Computed values

When α-Zr (space group P63/mmc) is calculated with SCAN, the longitudinal elastic wave velocity is 4.75 km/s, the shear wave velocity is 2.43 km/s and the Debye characteristic temperature is 282 K. As measured, it has a longitudinal speed of sound of 4650 m/s (hexagonal, 298 K), a transverse speed of sound of 2250 m/s (hexagonal, 298 K) and a Debye temperature of 291 K (calorimetric, low-temperature limit).
We ran RPBE on fluorite-type CoSi2 (space group Fm-3m) and found that its longitudinal elastic wave velocity is 7.29 km/s, its shear wave velocity is 3.66 km/s and its Debye characteristic temperature is 515 K. Measurements on CoSi2 (Fm-3m) find a Debye temperature of 520 K (calorimetric, low-temperature specific heat).
We ran r2SCAN+D3 on Er3Al5O12 (space group Ia-3d) and found that its longitudinal elastic wave velocity is 7.39 km/s, its shear wave velocity is 4.26 km/s and its Debye characteristic temperature is 643 K. In the lab, Er3Al5O12 (Ia-3d) shows a Debye temperature of 630 K.
We ran RPBE on NbFeSb (space group F-43m) and found that its longitudinal elastic wave velocity is 5.59 km/s, its shear wave velocity is 3.04 km/s and its Debye characteristic temperature is 384 K. Experiment gives it a Debye temperature of 375 K (polycrystal, calorimetric, C/T vs T² fit below 11 K).
We ran revPBE+D3 on Mg3Cd (space group P63/mmc) and found that its longitudinal elastic wave velocity is 4.74 km/s, its shear wave velocity is 2.73 km/s and its Debye characteristic temperature is 331 K. Measurements on Mg3Cd (P63/mmc) find a Debye temperature of 290 K (calorimetric, low-temperature limit).
When LaAu₂Ge₂ (space group I4/mmm) is calculated with vdW-DF3-opt2, the longitudinal elastic wave velocity is 3.54 km/s, the shear wave velocity is 1.71 km/s and the Debye characteristic temperature is 207 K.
We ran PBE+D3 on PbTaSe₂ (space group P6̄m2) and found that its longitudinal elastic wave velocity is 3.19 km/s, its shear wave velocity is 1.51 km/s and its Debye characteristic temperature is 147 K. When it is measured, the Debye temperature is 144 K (single crystal, calorimetric, low-temperature heat capacity).
We ran vdW-DF3-opt2 on zinc-blende CdS (space group F-43m) and found that its longitudinal elastic wave velocity is 4.10 km/s, its shear wave velocity is 1.84 km/s and its Debye characteristic temperature is 207 K. Measurements on CdS (hexagonal, point group 6mm, P63mc) find a longitudinal speed of sound of 4500 m/s, or 4.5 km/s (single crystal, extensional mode) and a transverse speed of sound of 1800 m/s, or 1.8 km/s (single crystal, shear mode). Measurements on CdS (wurtzite, P63mc) find a Debye temperature of 219.32 K (from elastic constants).
When nickel subsulphide (space group R32) is calculated with optB88-vdW, the longitudinal elastic wave velocity is 5.81 km/s, the shear wave velocity is 3.03 km/s and the Debye characteristic temperature is 422 K.
When LuCo₃B₂ (space group P6/mmm) is calculated with vdW-DF3-opt2, the longitudinal elastic wave velocity is 6.39 km/s, the shear wave velocity is 3.68 km/s and the Debye characteristic temperature is 556 K. Experimentally, it has a Debye temperature of 476 K (calorimetric, specific heat).
We ran RPBE on rocksalt potassium fluoride and found that its longitudinal elastic wave velocity is 4.33 km/s, its shear wave velocity is 2.52 km/s and its Debye characteristic temperature is 298 K. In the lab, KF (Fm-3m) shows a longitudinal speed of sound of 4.641 km/s (298 K), a transverse speed of sound of 2.59 km/s (at 298 K) and a Debye temperature of 336 K (from elastic constants at 4.2 K).
When germanium is calculated with PBE+D3, the longitudinal elastic wave velocity is 4.94 km/s, the shear wave velocity is 3.03 km/s and the Debye characteristic temperature is 347 K. Measurements on Ge (Fd-3m) find a longitudinal speed of sound of 5.18 km/s (293 K), a transverse speed of sound of 3.2 km/s (cubic) and a Debye temperature of 360 K (diamond type).